Computed values

TaW7H [Pmm2, #25]; r2SCAN; volume per atom: 14.6 Å³/atom
MgCr2SiO6 [P-1, #2]; r²SCAN+U; crystal density: 4.21 g cm⁻³; decomposition energy ΔE_d (compound minus competing phases): 82 meV per atom
CsCr(CO3)2 [R-3, #148]; r²SCAN+U; volume per atom: 13.8 Å³/atom
Th2O(PO4)2 [C2/m, #12]; r2SCAN; crystal density: 5.18 g cm⁻³; decomposition energy ΔE_d (compound minus competing phases): 10 meV per atom; E_coh: 6.69 eV/atom
ilmenite-type MnGeO3 [R-3]; r²SCAN+U; crystal density: 5.57 g cm⁻³; decomposition energy ΔE_d (compound minus competing phases): -11 meV per atom; vs experimental value: MnGeO3 (orthopyroxene (enstatite type), Pbca): density = 4.777 g/cm³ (X-ray lattice constants)
ArBeB2O3F2 [R32, #155]; HSE06; computed direct gap E_g^dir: 9.22 eV; crystal density: 1.69 g cm⁻³; decomposition energy ΔE_d (compound minus competing phases): 78 meV per atom
KMnAs [P4/nmm, #129]; r²SCAN+rVV10; maximum on-site magnetic moment: 4.06 μ_B; volume magnetization μ_0M: 0.00 T; lowest energy among non-FM spin configurations, referenced to FM: -386 meV per magnetic atom; vs experimental value: ordered moment = 4.03 μB (powder, for Mn, 14 K, neutron diffraction)
TlBaI3 [R3c, #161]; PBE; crystal density: 4.49 g cm⁻³; decomposition energy ΔE_d (compound minus competing phases): 21 meV per atom; E_coh: 2.91 eV/atom
SmSbO4 [P2/c, #13]; r2SCAN (remark: 4f levels left out); computed direct gap E_g^dir: 3.15 eV
K2TlBi [Fm-3m, #225]; HSE06; computed direct gap E_g^dir: 0.89 eV
Bi2Te3 [P-3m1]; r²SCAN+rVV10; volume per atom: 35.7 Å³/atom; vs experimental value: Bi2Te3 (R-3m): volume = 33.87 Å³/atom (diffraction)
Cs2SnSbAs [Ima2, #46]; HSE06; computed direct gap E_g^dir: 1.69 eV
AcOI [P4/nmm, #129]; G₀W₀@r²SCAN (with r²SCAN's spin-orbit coupling added); computed lowest direct energy gap at the G0W0 level including spin–orbit interaction: 5.37 eV; computed difference between the direct and fundamental band gaps (G0W0+SOC): 0.00 eV
Na2Cd4S5 [P3m1]; r²SCANh; net magnetization: 0.00 μB/atom
Ca2CrO3 [Immm, #71]; r2SCAN; maximum on-site magnetic moment: 2.59 μ_B; volume magnetization μ_0M: 0.00 T; lowest energy among non-FM spin configurations, referenced to FM: -354 meV per magnetic atom
Te3O8 [C2, #5]; r2SCAN; net magnetization: 0.00 μB/atom
V3O5 [Cmcm, #63]; PBE; maximum on-site magnetic moment: 1.32 μ_B; volume magnetization μ_0M: 0.65 T; absolute DOS spin polarization at E_F: 100 %; lowest energy among non-FM spin configurations, referenced to FM: 8 meV per magnetic atom; vs experimental value: V3O5 (P2/c): ordered moment = 1.05 μB (for V, 1.5 K, neutron powder diffraction)
CsSn [I-4, #82]; HSE06; computed electronic band gap: 1.17 eV
La2Ni8B2H [Cmm2, #35]; r2SCAN; volume per atom: 12.1 Å³/atom
ScSiSe3 [P-31m, #162]; r²SCAN+rVV10; crystal density: 4.22 g cm⁻³; decomposition energy ΔE_d (compound minus competing phases): 1 meV per atom; E_coh: 4.64 eV/atom
K3BP2 [P42/mnm, #136]; r2SCAN; ion-clamped dielectric constant (r²SCAN): 3.74
TlBaBiSnTe5 [Cmc21]; r²SCAN+rVV10; E_f: -0.68 eV/atom
Cs2MoTcCl9 [R3m, #160]; r²SCAN+U; E_f: -1.52 eV/atom
CaMn2P2 [P-3m1, #164]; r²SCAN+rVV10; volume magnetization μ_0M: 0.00 T; lowest energy among non-FM spin configurations, referenced to FM: -416 meV per magnetic atom
GdSBr [P21/c, #14]; r2SCAN; E_f: -2.27 eV/atom
ordered Hg0.75Cd0.25Sb [P21, #4]; r2SCAN; crystal density: 8.34 g cm⁻³; decomposition energy ΔE_d (compound minus competing phases): 23 meV per atom; E_coh: 1.58 eV/atom; N(E_F): 0.014 per eV per atom
KLi(NO3)2 [R-3, #148]; r²SCAN+rVV10; bulk modulus B: 33 GPa
LaPtAs [P63/mmc, #194]; r2SCAN; computed electronic band gap: 0.00 eV
Ge9As2Te9 [R3m, #160]; r²SCAN+rVV10; net magnetization: 0.00 μB/atom
In3NbTe4 [I-43m, #217]; HSE06; net magnetization: 0.00 μB/atom
PtSnBr6 [R-3]; HSE06; computed electronic band gap: 1.19 eV
MnFe2TcO6 [R3, #146]; r²SCAN+U; E_f: -1.78 eV/atom